Computed values

Calculations on CaCd3O4 (Cmmm) with r²SCAN yield a computed band-gap energy of 0.79 eV.
With r2SCAN+rVV10, we obtain for Y2RuTe2 (I-42d) a shear modulus μ of 36 GPa and a Young's modulus of 94 GPa.
With PBE0, we obtain for ZnSnF6 (R-3) a computed smallest direct gap of 7.11 eV, a D_calc of 4.26 g/cc and a decomposition energy (negative if stable) of -92 meV/atom.
Calculations on Ba₂Mn₃CoAs₄ (C2/m) with r²SCAN yield a formation enthalpy of -0.86 eV/atom.
With HSE06, we obtain for AgBI₄ (P4̄2c) a computed smallest direct gap of 3.68 eV.
With r²SCAN, we obtain for K₂SrSnI₆ (P2₁/m) a net magnetic moment μ of 0.00 Bohr magnetons per atom.
Calculations on TlCdBr₃ (Pnma) with r2SCAN+rVV10 yield a valence-band-edge weight projected onto thallium s orbitals of 27 %.
With r²SCAN, we obtain for Re₂MnB₂ (Immm) (remark: the magnetic order is undecided) a net magnetic moment μ of 0.31 Bohr magnetons per atom.
Calculations on ordered PI₀.₅Cl₃.₅ (P2₁) with r2SCAN+D4 yield a computed smallest direct gap of 2.39 eV.
As measured, CuAlO2 (R-3m) has a density of 5.06 g/cm³ (delafossite). Calculations on delafossite copper aluminum oxide (R3̄m) with r²SCAN yield a D_calc of 5.14 g/cc, a decomposition energy (negative if stable) of -27 meV/atom and an E_coh of 5.58 eV/atom.
With PBE, we obtain for LuPtIn (P-62m) a net magnetic moment μ of 0.00 Bohr magnetons per atom.
In experiments on Ag2VO2(PO4) (C2/m), the volume is 12.33 Å³/atom (diffraction). With PBE, we obtain for silver vanadium phosphorus oxide (C2/m) an atomic volume of 13.0 Å^3/atom.
With r²SCAN, we obtain for tau-boride Ti₃Ni₂₀B₆ a net magnetic moment μ of 0.00 Bohr magnetons per atom.
Experiment gives Sc2O2S (P63/mmc) a volume of 13.43 Å³/atom (diffraction). With r2SCAN+rVV10, we obtain for scandium oxysulfide (P6₃/mmc) an atomic volume of 13.4 Å^3/atom.
Calculations on TlPb3O4 (P4mm) with r²SCAN yield a net magnetic moment μ of 0.00 Bohr magnetons per atom.
With HSE06, we obtain for CsSO3F (Cc) an atomic volume of 19.8 Å^3/atom.